Formula & Symmetry & System & experiment & Method & Remark & Result \\
\hline
Mg2NaAlSe4 & I-42m & - & - & EV93 & - & mean electronic relative permittivity 4.272; long-wavelength refractive index (mean over directions) 2.067; birefringence (extraordinary less ordinary index) 0.007 \\
NbO4Sc & No. 65 & +1.6% strain along [100], no Poisson relaxation & - & HLE16 & - & mean electronic relative permittivity 5.743; long-wavelength refractive index (mean over directions) 2.396 \\
TlSe-type InS2Tl & No. 140 & - & InS2Tl (C2/c): electronic permittivity 6.55 (in the basal plane, 300 K, Wemple-DiDomenico fit to the visible and near-infrared index), refractive index 2.56 (in the basal plane, 300 K, Wemple-DiDomenico fit to the index from reflection and transmission) & DFT (PBEsol) & doubtful & mean electronic relative permittivity 8.383; long-wavelength refractive index (mean over directions) 2.895 \\
SrPdP2O6 & R3 & - & - & DFT (PBEsol) & doubtful & mean electronic relative permittivity 3.376; long-wavelength refractive index (mean over directions) 1.837 \\